First-principles data

| formula | symmetry | system | theory | remark | calculated E_g [eV] | experiment |
|---|---|---|---|---|---|---|
| GeS | P3m1 | +2% biaxial strain in the (0001) plane | HSE06 | - | 1.0 | unstrained GeS (Pnma): band gap 1.8 eV (300 K) |
| calcium titanate | R-3, No. 148 | - | PBEsol | - | 3.7 | CaTiO3 (Pnma): band gap 3.49 eV |
| NaCl-type cadmium selenide | - | - | rMS-RPBEl | - | 0.0 | CdSe (P63mc): band gap 1.73 eV (bulk) |
| CsRb2BiF6 | R3, No. 146 | -1% (0001) biaxial strain | HSE06 | - | 6.2 | - |
| WNi2 | Immm, No. 71 | using the WPt2 cell parameters | HSE06 | - | 0.0 | - |
| Ba2LaRuO6 | R-3 | +0.75% biaxial strain in the (0001) plane | GW (G0W0 from r²SCAN) | not the ground state | 1.9 | - |
| ScY2N3 | Immm, No. 71 | - | LDA | - | 0.0 | - |
| Sc6Ga2O | Fm-3m, No. 225 | - | HSEsol | - | 0.0 | - |
| Ru5Pt3 | Amm2, No. 38 | - | HSE06 | - | 0.0 | - |
| MgGeN2 | R-3m | -1% biaxial strain in the (10-10) plane | r²SCANh | - | 3.8 | MgGeN2 (Pna21): band gap 4.28 eV (film, optical transmittance) |
| ordered YAs0.75Sb0.25 | Cmmm, No. 65 | using the Sc4As3Sb cell parameters | r2SCAN | - | 0.0 | - |
| Li2HfN2 | P-3m1, No. 164 | - | GW (G0W0 from PBE) | - | 2.8 | - |